Computed values

HSE06 run on ordered Ta0.5Nb0.5FeB (Amm2), neutral Vac_Ta center, supercell size: 30 atoms finished: average DOS within approximately ±0.4 eV of the Fermi level = 0.270 states/eV per atom, spin polarisation near the Fermi level = -17.68 %, total spin magnetic moment of the cell = 25.06 Bohr magnetons, maximum site-projected spin moment = 3.089 Bohr magnetons
PBEsol run on RuV5Si2 (P-4m2), neutral Va_Ru center, supercell size: 32 atoms finished: average DOS within approximately ±0.4 eV of the Fermi level = 0.781 states/eV per atom
r2SCAN+SOC run on AgAuSb (F-43m), neutral C_i center, 24-atom cell, μ_i = μ_i(pure element) finished: defect formation enthalpy ΔH_f = 5.45 eV
r²SCAN run on AlNiPtMg (F-43m), neutral Vac_Pt center, 32-atom cell, μ_i = μ_i(pure element) finished: defect formation enthalpy ΔH_f = 1.98 eV
SevenNet-l3i5 (machine-learned potential) run on CuNaKRbF6 (F-43m) finished: V/N = 15.0 A^3/atom
r²SCAN run on ordered Sc0.25In0.5Al0.25N(1 0 0) surface (I-4), 7.2 Å thick film finished: average nearest-neighbor distance = 1.945 Å, z_max − z_min of the slab's atomic positions = 6.383 Å, minimum atomic pair distance r_min = 1.816 Å
PBEsol run on Zn7Pd2Sc3 (C2/m), neutral Sc_Zn center (site 2 of 3), supercell size: 36 atoms finished: average DOS within approximately ±0.4 eV of the Fermi level = 0.752 states/eV per atom
r²SCAN run on NiRuHfSi2 (I-4m2) finished: E_form = -0.75 eV per atom
SCAN+rVV10 run on ordered HfTa0.5Nb0.5O4 (Cmm2), neutral Vac_O center (site 4 of 4), 24-atom cell, μ_i = μ_i(pure element) (remark: doubtful: it includes the strain energy of another functional's geometry) finished: defect formation enthalpy ΔH_f = 5.87 eV
DD-RSH-CAM run on Pb2CsF5 (I4/mmm) finished: calculated largest gap near E_F = 6.428 eV, calculated energy of the lowest unoccupied state relative to the highest occupied state = 6.428 eV
PBEsol run on AlSc4Mg3 (P4/mmm), neutral Sc_Al center, 32-atom cell, μ_i = μ_i(pure element) finished: defect formation enthalpy ΔH_f = 1.40 eV
PBEsol run on NiPtSi (P4/nmm) finished: V/N = 12.5 A^3/atom
HSE06 run on AgS2 (Cc), Te substituting for S (site 4 of 4), 1 in 24 (remark: doubtful: it includes the strain energy of another functional's geometry) finished: substitution energy E_sub = 0.33 eV
HSE06 run on LaCr2P2 (I4/mmm) finished: calculated bandgap = 0.00 eV
HSE06 run on Al4Mo(1 0 0) surface (I4/m), 16.4 Å thick film finished: average DOS within approximately ±0.2 eV of the Fermi level = 0.341 states/eV per atom
r2SCAN+SOC run on BiAlS2(11-20) surface (R-3m), 8.7 Å thick film finished: average DOS within approximately ±0.2 eV of the Fermi level = 0.273 states/eV per atom
HSE06 run on SnRu2La5 (Fmmm), Y_La center (4-fold site), sublattice concentration 1/20 finished: average DOS within approximately ±0.4 eV of the Fermi level = 0.746 states/eV per atom
PET-OMat-S (machine-learned potential) run on PdY2As2(10-10) surface (P6_3mc), 11.0 Å thick film finished: surface formation energy = 1.36 J m-2
HSE06 run on wurtzite AlN, Ge_N center, sublattice concentration 1/24 (remark: doubtful: it includes the strain energy of another functional's geometry) finished: substitution energy E_sub = 8.91 eV
r²SCAN run on V5Ta5Ge6 (Amm2), Sn_Ge center (site 2 of 4), sublattice concentration 1/12 finished: cell length a = 5.022 Å, lattice constant b = 12.94 Å, c = 7.535 Å, average bond length at the dopant site (11 nearest neighbors) = 2.769 Å, relative change in volume per atom = 1.543 %
r²SCAN run on ordered Pd2NiSi2.5Ge1.5 (Cm) finished: E_form = -0.24 eV per atom
HSE06 run on VZrS4 (Pc) (remark: doubtful) finished: calculated bandgap = 0.35 eV
r2SCAN+D3(BJ) run on ordered Y2OI1.5Br0.5 (Cm) finished: crystallographic density D_x = 4.977 g/cm³, average nearest-neighbor distance = 2.553 Å, cell length a = 21.09 Å, lattice constant b = 3.972 Å, c = 6.804 Å, interaxial angle β in the conventional cell = 96.62 degrees
r²SCAN run on Ni9W4 (R-3m) finished: cell length a = 4.625 Å, c = 25.06 Å
HSE06 run on thortveitite-type Y2Si2O7 finished: calculated largest gap near E_F = 6.606 eV, calculated energy of the lowest unoccupied state relative to the highest occupied state = 6.606 eV
LDA run on TiHf2Mg2(1 1 0) surface (I4/mmm), 6.4 Å thick film finished: work function φ = 3.29 eV
PET-MAD-S 1.6 (machine-learned potential) run on ordered Zn0.2Cd0.8S (I-4) finished: E_form = -0.86 eV per atom
PBEsol run on ZrMgSb2(10-10) surface (P-3m1), 7.1 Å thick film finished: work function φ = 4.62 eV
optB88-vdW run on SnCdK2S4(0 0 1) surface (I-42m), 16.8 Å thick film (remark: doubtful: it includes the strain energy of another functional's geometry) finished: surface formation energy = 0.89 J m-2
rSCAN run on Ga2SSe2(0 1 0) surface (Cm), 11.3 Å thick film finished: valence band maximum below the vacuum level = 6.27 eV
v2-sregTM run on GaFe3 (Cmcm) finished: average DOS within approximately ±0.4 eV of the Fermi level = 0.680 states/eV per atom, spin polarisation near the Fermi level = -18.01 %, maximum site-projected spin moment = 2.260 Bohr magnetons; vs lab value: GaFe3 (Fm-3m): ordered moment 1.7 μB (for Fe)
r²SCAN run on CaYS2 (P4/mmm) finished: E_form = -2.35 eV per atom